Calculated properties

monoclinic Mo6W [C2/m, monoclinic], (0 0 1) facet, 15.7 Å slab by r2SCAN meta-GGA -> N(E) within ~0.2 eV of EF 0.732 states/eV per atom
monoclinic Ag2CO3 [P21/m, monoclinic], (0 0 1) facet, 4.9 Å slab by GGA-PBEsol -> IP 5.79 eV
Cu2O [Pn-3m] by rigid-ion Morse (force field) -> volume 13.0 Å^3/atom [measured: volume = 12.97 Å³/atom (diffraction)]
rutile O2Ti [P42/mnm, tetragonal], (0 0 1) facet, 4.4 Å slab by r2SCAN meta-GGA -> IP 5.62 eV [measured: ionisation energy = 7.57 eV (single crystal, (001) face, UPS work function plus XPS valence-band edge)]
tetragonal Al3As2P [I-4m2, tetragonal], neutral Al_i defect, 30-atom host supercell by r2SCAN meta-GGA -> maximum host-atom displacement 0.160 Å
BCTi2, (100) slab, ≈9-Å-thick layer with the outermost Ti substituted by Hf, indices in the ordered crystal's lattice basis by GGA-PBEsol -> work function Φ 3.31 eV
rhombohedral O6Sc2SnZn [R3, rhombohedral] by SevenNet-0 (machine-learned potential) -> G_VRH 55.10 GPa, polycrystalline Young's modulus (Hill) 147.8 GPa, C11 257.2 GPa, C12 138.8 GPa, C13 102.0 GPa, C33 211.5 GPa
beta-CSi by PBEsol+D3 -> theoretical direct band gap 4.515 eV [measured: smallest direct gap = 6.0 eV (3C, 298 K)]
rhombohedral Au6Cu [R-3m, rhombohedral] by GGA-PBE -> E_f 0.00 eV per atom
rhombohedral BaHfN2 [R3m, rhombohedral], (11-20) facet, 5.5 Å slab by HSE06 hybrid DFT -> E_vac − E_CBM 2.27 eV
Pt3PdGe2Si2 [Pm] by GGA-PBE -> N(E) within ~0.4 eV of EF 0.274 states/eV per atom
Hf3S4Se2 [P-3m1], As substituting for S (site 1 of 2), 25% As by HSE06 hybrid DFT (remark: doubtful) -> net spin magnetisation per cell 0.123 μB, maximum atom-resolved spin moment 0.054 μB
hexagonal Ag3Cd [P63/mmc, hexagonal], neutral V_Ag defect, 24-atom host supercell by r2SCAN meta-GGA -> average displacement of first-nearest-neighbor atoms away from the defect site -0.036 Å, maximum host-atom displacement 0.115 Å
trigonal ordered Sn0.25Si0.25Ge0.5 [P3m1, trigonal], neutral V_Ge defect (site 6 of 6), pure-element reservoirs, 36-atom supercell by MACE-MPA-0 (machine-learned potential) -> formation enthalpy 0.88 eV
hexagonal diamond Si [P63/mmc], neutral H interstitial, 36-atom cell by GGA-PBE -> maximum host-atom displacement 0.431 Å
vacancy-ordered double perovskite Br6Cs2Pt [Fm-3m, cubic], vanadium substitutional on platinum, 1-in-4 replacement by GGA-PBEsol (remark: doubtful) -> theoretical maximum gap around the Fermi energy 0.730 eV [measured: undoped Br6Cs2Pt (Fm-3m): optical gap = 1.88 eV (powder)]